{"compound": "Ta2PtAl3", "space_group": "R-3m, #166", "system": "on the lattice of Ta2CoAl3", "method": "mBEEF", "calculated VBM–CBM gap [eV]": 0.0}
{"compound": "CdZn3SeTe3", "space_group": "R3m, #160", "system": "at 4 GPa", "method": "PBEsol", "calculated VBM–CBM gap [eV]": 1.1}
{"compound": "MgZn3O4", "space_group": "P-4m2", "method": "PBEsol0", "calculated VBM–CBM gap [eV]": 3.5, "experiment": "MgZn3O4 (alloy, P63mc): band gap = 3.83 eV (film, optical absorption)"}
{"compound": "K2Na2PbO4", "space_group": "C2/m", "method": "ωB97X", "calculated VBM–CBM gap [eV]": 6.7}
{"compound": "PtZn2Ga", "space_group": "P4/mmm, #123", "method": "WC", "calculated VBM–CBM gap [eV]": 0.0}
{"compound": "La2Ir2Ni", "space_group": "Immm, #71", "system": "+1.5% biaxial strain in the (001) plane", "method": "HSE06", "calculated VBM–CBM gap [eV]": 0.0}
{"compound": "NiB", "space_group": "Cmcm", "system": "-1.5% uniaxial strain along [010]", "method": "HSE06", "calculated VBM–CBM gap [eV]": 0.0, "experiment": "unstrained NiB (Cmcm): band gap = 0 eV (metallic, no gap)"}
{"compound": "Si3C", "space_group": "C2/m, #12", "system": "+1.5% biaxial strain in the (001) plane, other dimensions held", "method": "HSE06", "calculated VBM–CBM gap [eV]": 0.0}
{"compound": "Cd4HgSTe4", "space_group": "R3m, #160", "method": "TASK", "calculated VBM–CBM gap [eV]": 0.9}
{"compound": "AlAsSiSe", "space_group": "P3m1, #156", "method": "DD-RSH-CAM", "calculated VBM–CBM gap [eV]": 1.9}
{"compound": "KRbLaYTe4", "space_group": "P2/m, #10", "method": "LDA", "calculated VBM–CBM gap [eV]": 1.3}
{"compound": "GaBNAs", "space_group": "P-6m2, #187", "system": "+1% biaxial strain in the (0001) plane", "method": "HSE06+D3(BJ)", "calculated VBM–CBM gap [eV]": 0.4}
{"compound": "Cs2P2SO5", "space_group": "Imm2, #44", "method": "HISS", "calculated VBM–CBM gap [eV]": 6.3}
{"compound": "RuPtZnAl", "space_group": "F-43m, #216", "method": "revTPSS", "calculated VBM–CBM gap [eV]": 0.0}
{"compound": "NaCaIrH6", "space_group": "F-43m, #216", "method": "HSE06", "calculated VBM–CBM gap [eV]": 4.8}
{"compound": "SrZnNiSi2N", "space_group": "F222, #22", "method": "HISS", "calculated VBM–CBM gap [eV]": 0.0}
{"compound": "InAl2N3", "space_group": "P-3m1", "method": "ωB97X", "calculated VBM–CBM gap [eV]": 8.7}
{"compound": "BaSr2Zr3O9", "space_group": "P4/mmm, #123", "method": "LDA", "calculated VBM–CBM gap [eV]": 3.2}
{"compound": "ZrAlGa2", "space_group": "P4/mmm, #123", "system": "on the lattice of ZrZnGa2", "method": "HSE06", "calculated VBM–CBM gap [eV]": 0.0}
{"compound": "BeCa2O3", "space_group": "Imm2, #44", "method": "HISS", "calculated VBM–CBM gap [eV]": 4.9}
{"compound": "Mg3ZnGe2O8", "space_group": "P-3m1", "method": "r2SCAN+rVV10", "calculated VBM–CBM gap [eV]": 3.6}
{"compound": "Cs3Ga3SbAs2H3", "space_group": "R3, #146", "method": "HSE06", "calculated VBM–CBM gap [eV]": 1.5}
{"compound": "CdSiP2", "space_group": "I-42d", "system": "+1% biaxial strain in the (100) plane", "method": "r2SCAN0", "calculated VBM–CBM gap [eV]": 2.9, "experiment": "unstrained CdSiP2 (I-42d): band gap = 2.2 eV"}
{"compound": "WTaRh6", "space_group": "P-6m2, #187", "method": "r2SCAN+SOC", "calculated VBM–CBM gap [eV]": 0.0}